Calculated properties

NiPt3Pd2Au2 (space group Fmm2, no. 42) was studied in DFT (PBE), where its theoretical band gap equals 0.00 eV. AgCuO2 (space group C2/m) (-3% biaxial strain in the (001) plane) was studied in PBE+rVV10L, where its volume equals 12.0 Å³/atom. Measurements on unstrained AgCuO2 (R-3m) find a volume of 12.39 Å³/atom (diffraction). Sn2Ge2SeTe3 (space group Pm) (-0.5% biaxial strain in the (001) plane) was studied in r²SCAN+rVV10, where its b-axis length equals 4.173 Å, its c equals 11.88 Å, its ρ_calc equals 6.065 g cm⁻³, its mean nearest-neighbor separation equals 2.722 Å, its minimum first-shell coordination distance d_min of Se equals 2.513 Å and its longest Se bond length in the first coordination shell equals 2.790 Å. Within PBE+U, Cs2Mn2Sb2O7 (space group Imm2, no. 44) is found to have a formation enthalpy of -1.81 eV/atom. Within PBE+D3(BJ), SnPtS4 (space group P2/m, no. 10) (remark: doubtful) is found to have an ε(0) of 17.2. Within r²SCAN+rVV10, Ca5Cl2Br8 (space group P4/n) is found to have a hole eff. mass (directional harmonic avg.) of 2.644 m₀. cubic lanthanum aluminum oxide (space group Pm-3m, no. 221) (under biaxial strain of +2.4% in the (001) plane) was studied in r²SCAN+rVV10, where its E_strained − E_unstrained equals 14.19 meV atom⁻¹ and its average of the two in-plane principal stresses (tension taken as positive) equals 8.813 GPa. Within optB86b-vdW, antiperovskite Ca3SnO (space group Pm-3m, no. 221) (under biaxial strain of -1.5% in the (001) plane) (remark: without LO-TO splitting) is found to have an ω_max(Γ) of 337 1/cm.